First-principles data

Q: What does SevenNet-l3i5 (machine-learned potential) give for tetragonal Ge<sub>6</sub>S<sub>3</sub>Se<sub>2</sub>Te (P4/mmm)?
A: The ΔE<sub>f</sub> is -0.14 eV/atom.

Task: estimate the PBEsol result for trigonal ScInN<sub>2</sub> (P3m1).
Answer: electron effective mass m* 0.20 m0

Q: What does PBE give for orthorhombic MgZnO<sub>2</sub> (Pmn2<sub>1</sub>)?
A: The bulk modulus B<sub>0</sub> is 121 GPa.

Q: What does PBEsol give for a freestanding sheet of In<sub>2</sub>Ga<sub>2</sub>Se<sub>3</sub>Te (remark: doubtful)?
A: The ionization potential is 5.25 eV.

Q: What does PBE give for hexagonal Y<sub>4</sub>V<sub>16</sub>B<sub>3</sub>C (P-6m2)?
A: The atomic volume is 15.0 Å³/atom.

Q: What does MACE-MPA-0+D3(BJ) (machine-learned potential) give for orthorhombic KRbAu<sub>2</sub>O<sub>4</sub> (Amm2) (remark: doubtful: it relaxed to a cell whose proportions differ from the given one's by over 8%)?
A: The atomic volume is 20.3 Å³/atom.

Task: estimate the r2SCAN result for CoNiAl2 (P21) (-2% uniaxial strain along [100]).
Answer: atomic volume 11.8 Å³/atom

Task: estimate the PBEsol result for RbCuTiN2 (P-4m2).
Answer: electron effective mass m* 0.42 m0

Q: What does PBEsol give for InAl5N6 (P3m1) (+5.4% shear strain between [0001] and [11-20])?
A: The hole effective mass m<sub>h</sub>* harmonically averaged over directions is 0.859 m0, the strain energy E<sub>s</sub> is 8.770 meV atom⁻¹ and the shear stress is 4.608 GPa.

Task: estimate the HSE06@PBE result for trigonal BAlN<sub>2</sub> (P3m1).
Answer: calculated minimum vertical band gap 6.515 eV

Task: estimate the PBE result for MoVN2 (Pmm2).
Answer: atomic volume 9.4 Å³/atom

Q: What does PBEsol give for rhombohedral NdOF ((0001) plane strained biaxially by -4.5%)?
A: The total magnetic moment per atom is 1.00 Bohr magnetons per atom.

Task: estimate the HSE06 result for hexagonal SiGe (P6<sub>3</sub>mc) ((11-20) plane strained biaxially by -1.5%).
Answer: calculated minimum vertical band gap 0.877 eV

Task: estimate the MACE-MPA-0 (machine-learned potential) result for cubic Al<sub>3</sub>In (Pm-3m) (remark: without LO-TO splitting).
Answer: highest Γ-point phonon frequency 219 1/cm

Task: estimate the MS2 result for orthorhombic MoSnSe<sub>4</sub> (Imma) (remark: doubtful: it includes the strain energy of another functional's geometry).
Answer: ΔE<sub>f</sub> -0.33 eV/atom

Q: What does r2SCAN give for Na3VP2Cl2 (Fmm2) (remark: doubtful)?
A: The electron effective mass m* is 3.45 m0.

Task: estimate the PBE+D3(BJ) result for Bi2S3 (Pnma) (+2% uniaxial strain along [010]).
Answer: a-axis length 11.06 Å, b 4.056 Å, cell length c 10.88 Å, ρ<sub>calc</sub> 6.994 g/cm³, mean nearest-neighbour (NN) spacing 2.689 Å and shortest Bi–neighbor distance in the first coordination shell 2.636 Å
Experiment gives Bi2S3 (Pnma) a = 11.316, b = 3.971, c = 11.178 Å (diffraction, on the paper's own axes). Experiment gives unstrained Bi2S3 (bismuthinite, Pnma) a density of 6.78 g/cm³ (natural mineral).

Task: estimate the PBEsol result for orthorhombic TiNbSi<sub>2</sub> (Pmmm).
Answer: electronic DOS in a window of about ±0.2 eV centered on the Fermi energy 0.583 states/eV per atom and average v<sub>F</sub> 4.645 10⁵ m/s

Task: estimate the MACE-MPA-0+D3(BJ) (machine-learned potential) result for CaAl2ZrO6 (R32) (at 1.5 GPa).
Answer: atomic volume 9.8 Å³/atom

Task: estimate the MACE-MPA-0 (machine-learned potential) result for rhombohedral Be<sub>3</sub>MgS<sub>2</sub>Te<sub>2</sub> (R3m) (remark: without LO-TO splitting).
Answer: highest Γ-point phonon frequency 529 1/cm

Q: What does MACE-MPA-0 (machine-learned potential) give for monoclinic HgAl<sub>5</sub> (P2/m)?
A: The frequency of the lowest Γ-point optical mode (negative values denote imaginary frequencies) is 40.64 1/cm.

Task: estimate the PBE result for rhombohedral Hf<sub>3</sub>ZrCN<sub>3</sub> (R3m) (+0.5% uniaxial strain parallel to [0001]).
Answer: electronic DOS in a window of about ±0.2 eV centered on the Fermi energy 0.291 states/eV per atom, strain energy E<sub>s</sub> 0.294 meV atom⁻¹ and uniaxial stress (+ tensile, − compressive) 1.767 GPa

Q: What does LDA give for Zr2CN (P4/mmm) (+3% biaxial strain in the (100) plane)?
A: The electronic DOS in a window of about ±0.2 eV centered on the Fermi energy is 0.264 states/eV per atom, the average v<sub>F</sub> is 7.734 10⁵ m/s, the strain energy E<sub>s</sub> is 35.84 meV atom⁻¹ and the ⟨σ<sub>∥</sub>⟩ (tension positive) is 15.36 GPa.

Task: estimate the SevenNet-l3i5 (machine-learned potential) result for rhombohedral YGa<sub>2</sub>AlN<sub>4</sub> (R3m).
Answer: elastic stiffness constant C<sub>11</sub> 281.5 GPa, elastic stiffness constant C<sub>12</sub> 170.0 GPa, elastic stiffness constant C<sub>13</sub> 108.9 GPa, elastic stiffness constant C<sub>33</sub> 417.9 GPa and elastic stiffness constant C<sub>44</sub> -2.81 GPa

Task: estimate the LDA result for monoclinic HfPdSe<sub>2</sub>Te<sub>2</sub> (Pm) (remark: doubtful: it includes the strain energy of another functional's geometry).
Answer: ΔE<sub>f</sub> -0.63 eV/atom

Q: What does r2SCAN give for hexagonal PbGe (P6<sub>3</sub>/mmc) (P = 4.5 GPa)?
A: The atomic volume is 24.6 Å³/atom.

Task: estimate the WC result for Ti3Al (P63/mmc) (-0.5% uniaxial strain along [0001]).
Answer: atomic volume 16.2 Å³/atom
Measurements on unstrained Ti3Al (P63/mmc) find a volume of 16.72 Å³/atom (300 K, diffraction).

Q: What does r2SCAN give for hexagonal WP (P-6m2)?
A: The (ρλ)_ab is 12.28 10⁻¹⁶ Ω m² and the ρλ along the c-axis is 8.328 10⁻¹⁶ Ω m².

Q: What does PET-OMat-S (machine-learned potential) give for rock-salt YS?
A: The ΔE<sub>f</sub> is -2.02 eV/atom.

Q: What does r2SCAN give for tetragonal NdMn<sub>2</sub>Si<sub>2</sub> (I4/mmm) (+1% uniaxial strain parallel to [001])?
A: The total magnetic moment per atom is 1.49 Bohr magnetons per atom.
Experimentally, unstrained NdMn2Si2 (ThCr2Si2 type, I4/mmm) has a saturation moment per atom of 1.03 μB (powder, 4.2 K, at 20 kOe, Faraday method).

Task: estimate the PET-MAD-S 1.6 (machine-learned potential) result for hexagonal MoRu (P-6m2) (under biaxial strain of +1.6% in the (0001) plane, other dimensions fixed).
Answer: strain energy E<sub>s</sub> 9.695 meV atom⁻¹ and ⟨σ<sub>∥</sub>⟩ (tension positive) 6.549 GPa

Task: estimate the PBE result for MgCuSe2 (P3m1) (+3% shear strain between [11-20] and [0001]).
Answer: Fermi-level density of states 0.608 states/eV per atom, average v<sub>F</sub> 3.207 10⁵ m/s, strain energy E<sub>s</sub> 0.492 meV atom⁻¹ and shear stress 0.221 GPa